Simulation summary

- LiSr2Mg3 (P63/mmc): GGA-PBE density 2.25 g/cm³, ΔE vs. competing phases 0 meV per atom, cohesive energy 1.63 eV per atom, D(EF) 0.77 per eV per atom
- CsTlH (R-3m): r²SCAN density 5.66 g/cm³, ΔE vs. competing phases -12 meV per atom, cohesive energy 1.89 eV per atom, D(EF) 0.06 per eV per atom
- NaSnN (P63mc): r²SCAN static k value 12.4
- NiAs-type PtBi (P63/mmc): vdW-DF-cx total magnetic moment per atom 0.00 μB/atom
- B2O3 (P6_1): r²SCAN mean atomic volume 7.2 Å³ per atom [experiment: B2O3 (P3121): volume = 9.05 Å³/atom (diffraction)]
- LuPdZn (Pnma): r2SCAN+rVV10, from the optical spectrum free-carrier plasma energy 4.43 eV
- MgGa2Ge2O8 (Cmce): r²SCAN highest hole effective mass in any crystal direction 39.97 m_e, VB1–VB2 splitting at the VBM 0.02 eV, minimum energy separation to the next conduction band for states near the CBM 3.03 eV, smallest energy separation to the next band among states near the valence band maximum 0.00 eV, abs(Ec↑ − Ec↓) 0.00 eV, depth of the highest opposite-spin valence state below the valence band maximum 0.00 eV
- MnCl3 (Cc): r2SCAN+rVV10 total magnetic moment per atom 0.00 μB/atom
- TiVGe (I4/mmm): r²SCAN density 6.34 g/cm³, cohesive energy 5.04 eV per atom, D(EF) 0.52 per eV per atom
- IBr (Cmcm): HSE06+D3 calculated smallest direct gap 2.56 eV, density 4.81 g/cm³ [experiment: IBr (Cmc21): density = 4.49 g/cm³ (single crystal, 293 K, X-ray density, single-crystal X-ray diffraction)]
- YGaO3 (R3c): HSE calculated band-gap energy 5.68 eV
- Ni6HgIn5 (Pmmm): r2SCAN+rVV10 total magnetic moment per atom 0.00 μB/atom
- BaPtSe2 (P4/mbm): r²SCAN density 7.83 g/cm³, ΔE vs. competing phases 31 meV per atom, cohesive energy 4.56 eV per atom
- anatase TiO2 (I4_1/amd): r²SCAN ε_inf 6.01, minimum optical vibrational frequency 137 cm^-1, max. Gamma-point phonon frequency (incl. LO/TO splitting) 860 cm^-1, greatest of the three principal refractive indices 2.48, maximum principal value of the titanium Born effective charge tensor 6.43 e [experiment: electronic permittivity = 6.25 (anatase, at 600 nm)]
- wurtzite CdTe: r²SCAN ion-clamped dielectric constant (r²SCAN) 7.27 [experiment: CdTe (zincblende, F-43m): electronic permittivity = 7.1 (300 K)]
- SrAg (Pm-3m): GGA-PBE E_f -0.27 eV per atom